compound; space group; case; functional; remark; result; measured
orthorhombic PbZrO3; Pnma; +2% uniaxial strain along [010]; PET-OMat-S+D3(BJ) (machine-learned potential); -; atomic volume 14.3 Å³ per atom; unstrained PbZrO3 (Pbam): volume = 14.25 Å³/atom (300 K, diffraction)
trigonal Sn2GeSeTe2; P3m1; -; HSE06; -; calculated E_g (direct) 0.615 eV; -
monoclinic CuIn2Al3O8; Cm; -1% biaxial strain in the (001) plane; LDA; -; "mean density of states in a window of roughly ±0.4 eV centred on E_F 0.101 states/eV per atom; total energy per atom referenced to zero strain 1.936 meV/atom; direction-averaged in-plane stress σ_ip (positive for tension) -2.688 GPa"; -
hexagonal Pd2Si; P6_3/mmc; at 20 GPa; LDA; -; atomic volume 12.5 Å³ per atom; Pd2Si (P-62m) at ambient pressure: volume = 13.94 Å³/atom (diffraction)
rhombohedral TiSiC2; R3m; -; PBEsol; -; static relative permittivity 20.1; -
PtSe2; -; 2D slab, +1% uniaxial strain in its plane, at right angles to a shortest lattice vector; GFN1-xTB (tight binding); -; calculated E_g (direct) 1.208 eV; -
GeBiSbSe4; -; 2D slab; HSE06@PBE; -; calculated energy gap 1.21 eV; -
Bh CoPt; P-6m2; -; PBEsol; -; magnetic moment per atom 1.11 Bohr magnetons per atom; CoPt (tetragonal, P4/mmm): saturation moment per atom = 1.18 μB (low temperature)
HfTaSe2Te2; -; 2D slab, +2% uniaxial strain along a shortest lattice vector; SevenNet-0 (machine-learned potential); -; "total energy per atom referenced to zero strain 1.408 meV/atom; σ_2D (uniaxial, tensile positive) 0.560 N/m"; -
Rb6OBr4; R-3c; -; PBE; -; atomic volume 39.3 Å³ per atom; volume = 36.95 Å³/atom (diffraction)
CsBiZr2O6; P4/mmm; -; SevenNet-l3i5 (machine-learned potential); -; elastic modulus C44 50.95 GPa; -
hexagonal InScO2; P6_3/mmc; -; PBEsol; -; "density ρ 5.618 g/cc; average nearest-neighbor distance ⟨d_NN⟩ 2.138 Å; unit cell dimension a 3.146 Å; c lattice constant 13.23 Å; Sc-site bond length averaged over the 6 nearest neighbours 2.101 Å"; -
NiSi; Pmmn; +1.2% uniaxial strain along [010]; PBE; -; "mean density of states in a window of roughly ±0.2 eV centred on E_F 0.290 states/eV per atom; Fermi velocity averaged over the Fermi surface 5.773 10⁵ m/s; total energy per atom referenced to zero strain 0.272 meV/atom; uniaxial normal stress (compression negative) 0.640 GPa"; -
Pb3Hf2SnO9; P4mm; -; rSCAN; -; calculated E_g (direct) 3.091 eV; -
rock-salt LiCl; Fm-3m; -; PBE; -; Debye temperature (elastic) 430.5 K; Debye temperature = 422 K (calorimetric, limit T to 0 K)
monoclinic GaAl3PSb2As; Pm; -; PET-OMat-S (machine-learned potential); -; formation enthalpy -0.29 eV/atom; -
hexagonal Ta5VN6; P-6; +1% uniaxial strain along [1-100]; rSCAN; -; mean density of states in a window of roughly ±0.4 eV centred on E_F 0.157 states/eV per atom; -
tetragonal Ba2HfZrN4; P4mm; -; PBE; -; harmonic mean of the directional hole effective masses 0.454 mₑ; -
orthorhombic Zn2Pd3; Fmmm; -; r2SCAN; -; atomic volume 14.2 Å³ per atom; -
monoclinic ZnCdV2O7; C2; C2 order with 100% unlike pairs; HSE06; -; calculated energy gap 3.84 eV; -
hexagonal Eu4Au9Cd13; P-6m2; -; PBE+U; -; formation enthalpy -0.41 eV/atom; -
tetragonal ReMoO6; P4mm; -; PBEsol; doubtful; "average nearest-neighbor distance ⟨d_NN⟩ 1.841 Å; Re-site bond length averaged over the 5 nearest neighbours 1.863 Å"; -
GaCl3; -; 2D slab; PW91; -; E_vac − E_CBM 4.12 eV; -
monoclinic InGaAl4N6; Cm; -2.25% uniaxial strain along [100]; PBE; -; calculated energy gap 2.54 eV; -
hexagonal TaMoSe4; P-6m2; -; rev-vdW-DF2; -; formation enthalpy -0.74 eV/atom; -
monoclinic Sc5InN6; C2/m; -; PET-MAD-S 1.6 (machine-learned potential); -; lowest zone-centre optic mode frequency (negative when imaginary) 161.4 cm-1; -
orthorhombic CrTiCN; Pmmm; +2.4% biaxial strain in the (001) plane; r²SCAN+rVV10; -; "mean density of states in a window of roughly ±0.4 eV centred on E_F 0.077 states/eV per atom; largest local magnetic moment (spin contribution) 2.600 μB"; -
rhombohedral MgCdSe2; R3m; at 4.5 GPa; PBEsol+U; -; atomic volume 25.2 Å³ per atom; -
cubic Sr4GeBr4; P-43m; on the lattice of Ca4GeBr4; PET-OMat-S (machine-learned potential); -; "elastic modulus C11 49.50 GPa; elastic modulus C12 33.44 GPa; elastic modulus C44 -9.19 GPa"; -
cinnabar-type HgTe; -; -; PBE+D3(BJ); -; calculated E_g (direct) 0.618 eV; HgTe (F-43m): band gap = 0.0 eV (300 K)
gamma-TiAl; P4/mmm; -; LDA; -; "mean density of states in a window of roughly ±0.2 eV centred on E_F 0.936 states/eV per atom; Fermi velocity averaged over the Fermi surface 3.582 10⁵ m/s"; -
Ti4RhAl7; Pmmm; -; PBE; -; calculated energy gap 0.00 eV; -